Formula & Symmetry & Case & Theory & Remark & Result & lab value \\
\hline
rock salt ScP & Fm-3m, No. 225 & neutral O interstitial (O_i), 32-site supercell, μ_P at the P-rich limit & SevenNet-l3i5 (machine-learned potential) & - & formation energy -2.1 eV & - \\
WMoS4 & Pmmn, No. 59 & free-standing 2D crystal, 1L & r2SCAN+D3(BJ) & - & formation energy from the elements -0.9 eV atom⁻¹ & - \\
Ni2AsBi & P-6m2, No. 187 & - & PET-OMat-S (machine-learned potential) & without LO-TO splitting & ω_max(Γ) 258 cm-1 & - \\
ThNiIn (10-10) surface & P-62m, No. 189 & slab thickness = 6.3 Å & PET-OMat-S (machine-learned potential) & - & E_surf 1.2 J m⁻² & - \\
ZnCdAl4Se8 & C2, No. 5 & - & PBEsol & - & conduction-band effective mass 0.18 m_0 & - \\
rock salt AgBr & - & S-on-Br substitution (S_Br), 1 out of 16 & PBEsol & - & computed width of the largest electronic gap close to EF 0.404 eV; computed E_LUMO − E_HOMO 0.000 eV & undoped AgBr (Fm-3m): band gap = 2.69 eV \\
AlBNP (11-20) surface & P3m1, No. 156 & slab thickness = 9.5 Å & rev-vdW-DF2 & doubtful: it includes the strain energy of another functional's geometry & E_surf 1.5 J m⁻² & - \\
TiW2CN2 (11-20) surface & P-6m2, No. 187 & slab thickness = 8.6 Å & r²SCAN & - & E_surf 3.5 J m⁻² & - \\
LiAuO & Cmme & - & PBEsol & - & unit cell dimension a 6.316 Å; lattice constant b 6.600 Å; unit-cell edge length c 4.158 Å & - \\
thortveitite-type Mg2As2O7 (110) surface & - & slab thickness = 15.5 Å & HSE06@PBE & doubtful: differences from other cells or methods may come from unequal k-meshes, smearings or other settings & computed smallest direct gap 5.044 eV & - \\
ZrMoS4 & P-6m2, No. 187 & - & rev-vdW-DF2 & - & unit cell dimension a 3.356 Å; unit-cell edge length c 12.24 Å & - \\
WN (10-10) surface & P63mc, No. 186 & slab thickness = 10.0 Å & PET-OMAD-S (machine-learned potential) & - & E_surf 1.3 J m⁻² & - \\
InGaO3 (0001) surface & R-3, No. 148 & slab thickness = 14.3 Å & PBE+D3(BJ) & - & conduction band minimum below the vacuum level 4.7 eV & - \\
Co3Cl5Br & Cm, No. 8 & - & rev-vdW-DF2 & - & V/N 21 Å³ per atom & - \\
CuAl3 (010) surface & C2/m, No. 12 & slab thickness = 4.2 Å & PBE & doubtful & near-Fermi-level density of states (DOS, window half-width ≈ 0.2 eV) 0.456 states/eV per atom & - \\
GeSi3C3Sn (11-20) surface & P3m1, No. 156 & slab thickness = 8.3 Å & LDA & - & conduction band minimum below the vacuum level 4.5 eV & - \\
TiNbO4 (010) surface & Pnc2, No. 30 & slab thickness = 9.3 Å & PBE & - & ionisation energy 4.6 eV & - \\
MnP-type IrSi (001) surface & - & slab thickness = 12.5 Å & WC & - & WF 4.8 eV & IrSi (Pnma): work function = 5.08 eV (photoemission in UHV) \\
MnP-type NiSi (100) surface & - & slab thickness = 5.1 Å & PBE & doubtful & near-Fermi-level density of states (DOS, window half-width ≈ 0.2 eV) 0.743 states/eV per atom & - \\
HfTiO4 & P21/m, No. 11 & - & PBE & - & unit cell dimension a 6.095 Å; lattice constant b 3.637 Å; unit-cell edge length c 6.922 Å; crystal density 6.766 g/cc; average nearest-neighbor distance 1.911 Å; angle β between the conventional lattice vectors a and c 111.8 deg & HfTiO4 (Pbcn): density = 7.21 g/cm³ \\
GaSb & P3m1, No. 156 & neutral missing Ga atom (v_Ga), 36-site supercell, μ_Sb at the Sb-rich limit & PBEsol+D3 & doubtful: it includes the strain energy of another functional's geometry & formation energy 1.8 eV & - \\
W4Re3 & I4mm, No. 107 & Ta-on-W substitution (Ta_W) (site 2 of 4), 12.5% Ta doping & LDA & - & near-Fermi-level density of states (DOS, window half-width ≈ 0.4 eV) 0.768 states/eV per atom & - \\
InAlO3 & R32, No. 155 & - & PBEsol & - & V/N 11 Å³ per atom & - \\
Ir2SbAsS2 (001) surface & P21, No. 4 & slab thickness = 17.7 Å & HSE06@PBE & - & ionisation energy 5.4 eV & - \\
TaNbC2 & P-6m2 & - & PBEsol & doubtful & near-Fermi-level density of states (DOS, window half-width ≈ 0.4 eV) 0.386 states/eV per atom & - \\
TiS2 & P-3m1 & sheet, 1 layer & PBE+D3(BJ) & - & cleavage energy 0.5 J m⁻² & - \\
monoclinic NiTi & - & neutral missing Ni atom (v_Ni), 24-atom supercell at -1.5% equibiaxial strain parallel to (010), Ti-rich growth conditions & r²SCAN & doubtful: it includes the strain energy of another functional's geometry & formation energy 1.4 eV & - \\
quartz-type GeO2 (0001) surface & - & slab thickness = 9.6 Å & HSE06@PBE & - & conduction band minimum below the vacuum level 4.4 eV & - \\
delta-GaSe & - & free-standing 2D crystal, N = 4 layers & HSE06@PBE & - & conduction band minimum below the vacuum level 3.8 eV & GaSe (phase not stated): electron affinity = 3.35 eV \\
MnIr3Si4 & R3, No. 146 & - & PBEsol & - & near-Fermi-level density of states (DOS, window half-width ≈ 0.4 eV) 0.467 states/eV per atom; spin polarisation near the Fermi level -39.55 %; highest spin magnetic moment among all atomic sites 1.577 μ_B & - \\
CaSn3Se2S2 & P4/mmm, No. 123 & - & MACE-MPA-0+D3(BJ) (machine-learned potential) & - & bulk modulus 56 GPa & - \\
Hf2TaNbSe8 & - & free-standing 2D crystal & PBE & - & WF 4.9 eV & - \\